{"compound": "iron(III) antimonate (FeSbO4)", "space_group": "Cmmm", "method": "DFT-PBEsol", "calculated largest Eg near the Fermi energy [eV]": 0.330, "calculated occupied-unoccupied gap [eV]": 0.330}
{"compound": "BaSrZrSnO6", "space_group": "F-43m", "method": "AM05", "average volume per atom [Å³ per atom]": 14.1}
{"compound": "monoclinic Y2O3", "space_group": "C2/m", "system": "N substituting for O (site 5 of 5), 1 in 18", "method": "DFT-PBE", "a-axis length [Å]": 13.99, "b-axis length [Å]": 3.518, "unit-cell parameter c [Å]": 8.686, "average distance from the impurity site to the 6 nearest atoms [Å]": 2.580, "relative variation of the volume per atom [%]": 0.379}
{"compound": "PbSe", "system": "(001) film, about 9 Å thick, with Ba for the outermost Pb", "method": "MS2", "calculated energy band gap [eV]": 1.38}
{"compound": "BAlN2", "system": "(11-20) slab, about 9 Å thick, orientation given in the ordered crystal's axes, with antimony in place of the outermost aluminum", "method": "DFT (LDA)", "E_vac − E_VBM [eV]": 5.15}
{"compound": "hexagonal close-packed elemental silver (0001)", "system": "slab thickness = 7.1 Å", "method": "DFT-PBEsol", "average nearest-neighbour interatomic distance [Å]": 2.850, "z_max − z_min of the slab's atomic positions [Å]": 4.642, "shortest interatomic contact [Å]": 2.850}
{"compound": "WMoSe3Te", "space_group": "P3m1", "system": "V_{W} (q = 0), 24 atoms per supercell", "method": "WC", "remark": "doubtful: the moment doesn't fit the electron count, so bands are partly filled on this k-mesh", "calculated occupied-unoccupied gap [eV]": 0.000}
{"compound": "ordered Ge0.25Si0.75", "space_group": "P-4m2", "method": "GFN1-xTB (tight binding)", "average volume per atom [Å³ per atom]": 22.5}
{"compound": "WMoSi4", "space_group": "Cmmm", "system": "(010) surface, 3.9 Å film", "method": "r2SCAN+rVV10", "WF [eV]": 4.55}
{"compound": "alpha-quartz GeO2", "space_group": "P3121", "system": "neutral Ge vacancy, 27-atom cell", "method": "PBEsol+D3", "net spin magnetic moment per cell [μB]": 4, "maximum site-projected spin moment [μB]": 0.994}
{"compound": "HfZrSi2O8", "space_group": "Pm", "method": "DFT-PBE", "a-axis length [Å]": 5.436, "b-axis length [Å]": 3.634, "unit-cell parameter c [Å]": 6.891, "calculated density [g cm⁻³]": 5.661, "average nearest-neighbour interatomic distance [Å]": 1.747, "lattice parameter β (conventional cell) [deg]": 102.0}
{"compound": "theta-Al2O3", "space_group": "C2/m", "system": "(110) surface, 8.6 Å film", "method": "DFT-r2SCAN", "calculated lowest direct band-gap energy E_dir [eV]": 3.904, "lab value": "bulk Al2O3 (R-3c): band gap = 8.8 eV"}
{"compound": "MoVS4", "space_group": "P-3m1", "system": "neutral S vacancy (site 4 of 4), 48-atom cell", "method": "PBE+D3(BJ)", "average outward relaxation of the first-neighbor shell around the defect [Å]": -0.020, "maximum atomic displacement in the host lattice [Å]": 0.037}
{"compound": "WMoC (010)", "space_group": "Pna2_1", "system": "slab thickness = 9.1 Å", "method": "DFT-PBE", "WF [eV]": 4.26}
{"compound": "BaAl2Te4 (100)", "space_group": "I422", "system": "slab thickness = 4.2 Å", "method": "DFT-HSE06", "calculated energy band gap [eV]": 2.92}
{"compound": "pyrite-type rhodium ditelluride", "system": "V_{Rh} (q = 0), 24 atoms per supercell", "method": "DFT-r2SCAN", "density of electronic states g(E) within roughly 0.4 eV on either side of the Fermi level [states/eV per atom]": 0.506}